DFT results

M08-SO run on CaSiH6 (R-3) finished: computed direct band gap = 6.495 eV
PBEsol run on orthorhombic As3Ga2In3P2 (Imm2) finished: computed direct band gap = 0.150 eV
WC run on hexagonal GeNaP (P63mc) finished: computed direct band gap = 1.269 eV
r2SCAN run on HfPt2SSe5 (P3m1) finished: computed direct band gap = 0.998 eV
HSE06+D3(BJ) run on rhombohedral ClHHfS (R3m) finished: computed direct band gap = 3.422 eV, directionally averaged hole effective mass (harmonic mean) = 0.791 m_e
HSE06+D3 run on monoclinic C5H5Cl3Zr (P21/m), under 1.5 GPa finished: computed direct band gap = 4.618 eV
HSE06 run on Ba2CdBi2 (Cmc21) finished: computed direct band gap = 0.480 eV
SCAN run on orthorhombic As2In3P (Imm2) finished: computed direct band gap = 0.193 eV [observed: As2In3P (alloy, F-43m): band gap 0.7 eV (0 K, transmission edge and photoluminescence)]
HSE12 run on AlN (Fm-3m), -3% uniaxial strain along [110], other dimensions held finished: computed direct band gap = 8.264 eV, directionally averaged hole effective mass (harmonic mean) = 0.592 m_e, strain energy Es = 16.88 meV per atom, uniaxial normal stress (compression negative) = -22.71 GPa [observed: AlN (F-43m): smallest direct gap 5.93 eV (film, spectroscopic ellipsometry)]
MS2 run on tetragonal Cd2Hg2MgTe5 (I-4m2), uniaxial [001] strain of +1% finished: computed direct band gap = 0.445 eV
PBEsol run on orthorhombic C8O4Te2 (Pnnm) finished: computed direct band gap = 0.650 eV
r²SCANh run on trigonal AlAsIn2P2 (P3m1), +1.6% biaxial strain parallel to (0001), zero out-of-plane strain finished: computed direct band gap = 1.444 eV
r²SCAN+D3(BJ) run on trigonal Ga2SeTe (P-3m1) finished: computed direct band gap = 0.955 eV [observed: GaTe0.5Se0.5 (alloy, monoclinic, C2/m): band gap 1.8 eV (nanostructure, photoluminescence)]
HSE06 run on monoclinic CaI4In2 (C2/m) finished: computed direct band gap = 3.015 eV
HSE06+D3(BJ) run on triclinic C2H2BClF3N (P-1), under 1.5 GPa finished: computed direct band gap = 6.345 eV
HSE06 run on Ba3V2O8 (R-3m), -1% biaxial strain in the (0001) plane finished: computed direct band gap = 5.651 eV, strain energy Es = 1.449 meV per atom, ⟨σ∥⟩ (tension positive) = -1.254 GPa [observed: unstrained Ba3V2O8 (R-3m): band gap 3.57 eV (powder, UV-vis diffuse reflectance)]
HSE06 run on PbCd4Se5 (Imm2) finished: computed direct band gap = 2.178 eV
GW (G₀W₀@r²SCAN) run on tetragonal Cr2HgO4 (I41/amd), under biaxial strain of -3% in the (100) plane finished: computed direct band gap = 2.029 eV
GW (G₀W₀@r²SCAN) run on hexagonal BeSe (P63/mmc) finished: computed direct band gap = 3.456 eV [observed: BeSe (zincblende, F-43m): smallest direct gap 5.5 eV (direct gap at zone centre)]
HSE06+D3 run on monoclinic C8H6Te2 (P21/c) finished: computed direct band gap = 2.852 eV
GW (G₀W₀@PBE) run on trigonal AlInP2 (P3m1) finished: computed direct band gap = 2.147 eV [observed: Al0.5In0.5P (alloy, F-43m): smallest direct gap 2.61 eV (film, 6e+17 carriers per cm³, p-type cladding layer in laser structure, photoreflectance)]
r2SCAN run on tetragonal Pb4S3Se2Sn (I4/mmm), +3.6% biaxial strain parallel to (110), zero out-of-plane strain finished: computed direct band gap = 0.571 eV
HSE06 run on monoclinic Cu2GeO3 (Cm) (remark: doubtful) finished: computed direct band gap = 0.480 eV
GLLB-SC run on trigonal F6HfInNa (P312), under biaxial strain of +2% in the (10-10) plane finished: computed direct band gap = 7.781 eV
HSE06 run on monoclinic C6Cl4Ru2S6 (C2/m), under 2 GPa finished: computed direct band gap = 2.961 eV
LDA run on monoclinic F2Hf2NbO8V (Cm), under 4 GPa finished: computed direct band gap = 3.051 eV
rMGGAC run on C8H8O2Te2 (P-1) finished: computed direct band gap = 0.999 eV
WC run on K2Au2TiTe4 (C222) finished: computed direct band gap = 0.752 eV
PBEsol run on tetragonal Al2CaS4 (I422), uniaxial [100] strain of -1.6% finished: computed direct band gap = 3.497 eV [observed: unstrained Al2CaS4 (Fddd): band gap 4.83 eV (single crystal, 13 K, optical absorption)]
r2SCAN run on rhombohedral Ba2BiO6Ta, applied [1-100]–[0001] shear of +3.6% finished: computed direct band gap = 2.930 eV [observed: Ba2BiO6Ta (R-3): band gap 3.2 eV (film, 40 nm, optical absorption)]
HSE06 run on WSe2 (P-6m2), +5.4% shear strain between [11-20] and [1-100] finished: computed direct band gap = 1.961 eV [observed: WSe2 (P63/mmc): smallest direct gap 1.69 eV (as the energy of the A exciton, extrapolated to 0 K, by reflectance contrast spectroscopy, on a flake 20 nm thick)]
PBE0 run on monoclinic C12H6N2O2S (P21/c), under 6 GPa finished: computed direct band gap = 3.603 eV